First-principles data

formula & space group & measured & method & result \\
\hline
A15 Cr3Ga & Pm-3n & volume = 12.58 Å³/atom (diffraction) & rVV10 & volume 12.3 Å³ per atom \\
B2 HfRu & Pm-3m, no. 221 & a = 3.233 Å (diffraction) & AM05 & lattice constant a 3.203 Å \\
orthorhombic NbNi3 & Pmmn, no. 59 & formation enthalpy = -130 kJ/mol (give or take 0.049, by calorimetry) & B3LYP & energy of formation -0.29 eV per atom \\
YAG (yttrium aluminum garnet) & - & electronic permittivity = 3.5 (garnet) & RPBE & electronic permittivity 3.62 \\